DFT results

cubic Ca3ZnO4 (space group Pm-3m) | DFT-LDA | effective mass of electrons 0.19 m₀
monoclinic HfTi3O8 (space group Cm) | PW91 (remark: doubtful) | effective mass of electrons 2.32 m₀
orthorhombic Zr2GeSiO8 (space group Cmm2), on the lattice of Zr2TiSiO8 | mBJ (remark: doubtful) | effective mass of electrons 2.21 m₀
La2S2Se (space group P-3m1) | r2SCAN+D3(BJ) | effective mass of electrons 0.73 m₀
trigonal InGaP2 (space group P3m1), -2.25% biaxial strain in the (10-10) plane | DFT (PBE) | effective mass of electrons 0.09 m₀ [observed: InGaP2 (alloy, F-43m): electron mass 0.092 m_e (film, optically detected cyclotron resonance)]
Zn3InGaO6 (space group R3m), +3.6% biaxial strain in the (0001) plane | mBJ (remark: doubtful: the differences between the cells may be largely numerical noise or rounding) | effective mass of electrons 0.33 m₀ [observed: unstrained Zn3InGaO6 (R-3m): electron mass 0.2 m_e (Seebeck coefficient against carrier density)]
hexagonal SrCaO2 (space group P-6m2), -1% uniaxial strain along [1-100] | DFT (PBE) (remark: doubtful) | effective mass of electrons 0.75 m₀
monoclinic ZrTi3O8 (space group Cm), -2% biaxial strain in the (100) plane | GFN1-xTB (tight binding) (remark: doubtful) | effective mass of electrons 2.78 m₀